Calculated properties

rhombohedral Ba2SrB6S12 (R-3) | r2SCAN | calculated smallest direct band-gap energy E_g,dir: 3.23 eV
monoclinic Bi3SbS6 (Cm) | HSE06 | calculated smallest direct band-gap energy E_g,dir: 1.88 eV
2H-MoTe2 (P63/mmc) | HSE06 | calculated smallest direct band-gap energy E_g,dir: 1.41 eV | calculated band gap with SOC: 1.14 eV; vs observed: smallest direct gap = 1.06 eV (roughly, as the A exciton's energy, at an unstated temperature, by spectroscopic ellipsometry, on exfoliated multilayer flakes), band gap = 1.0 eV (2H)
monoclinic Hg2SO3F4 (P21/c) | HSE06+D3 | calculated smallest direct band-gap energy E_g,dir: 3.19 eV | calculated band gap with SOC: 3.13 eV | ρ_calc: 6.66 g/cm³ | decomposition energy (negative if stable): 20 meV atom⁻¹
orthorhombic RbTaMoSe4 (Pmm2) | HSE06 | calculated smallest direct band-gap energy E_g,dir: 1.56 eV | calculated band gap with SOC: 1.35 eV
orthorhombic YRhGeO5 (Pbam) | r2SCAN | calculated smallest direct band-gap energy E_g,dir: 1.58 eV
TaVO5 (Pnma) | HSE06 | calculated smallest direct band-gap energy E_g,dir: 3.58 eV
W2O7 (R3) | HSE06 | calculated smallest direct band-gap energy E_g,dir: 3.66 eV
LaAgTeS (R-3m) | HSE06 | calculated smallest direct band-gap energy E_g,dir: 2.55 eV
rhombohedral ScIn2GaO6 (R3) | r2SCAN | calculated smallest direct band-gap energy E_g,dir: 3.12 eV
monoclinic CsGaTeS (Cc) | HSE06 | calculated smallest direct band-gap energy E_g,dir: 3.37 eV | calculated band gap with SOC: 3.03 eV
tetragonal PbO (I41/a) | HSE06 | calculated smallest direct band-gap energy E_g,dir: 3.24 eV | ρ_calc: 7.32 g/cm³ | decomposition energy (negative if stable): 38 meV atom⁻¹; vs observed: PbO (P4/nmm): smallest direct gap = 2.84 eV (300 K, optical absorption); PbO (phase not stated): density = 9.14 g/cm³ (298 K)
trigonal MgGa3OS4Cl (P-3m1) | HSE06 | calculated smallest direct band-gap energy E_g,dir: 2.50 eV
rhombohedral Lu2O3 (R-3c) | HSE06 | calculated smallest direct band-gap energy E_g,dir: 5.86 eV | calculated band gap with SOC: 5.83 eV | ρ_calc: 9.63 g/cm³ | decomposition energy (negative if stable): 47 meV atom⁻¹; vs observed: Lu2O3 (Ia-3): band gap = 5.5 eV (optical edge), band gap = 5.5 eV, density = 9.42 g/cm³ (theoretical density)
orthorhombic ordered CdSn0.6Ge0.4N2 (Pna21) | HSE06 | calculated smallest direct band-gap energy E_g,dir: 1.31 eV | calculated band gap with SOC: 1.31 eV
orthorhombic PbAl2O4 (Cmcm) | HSE06 | calculated smallest direct band-gap energy E_g,dir: 4.45 eV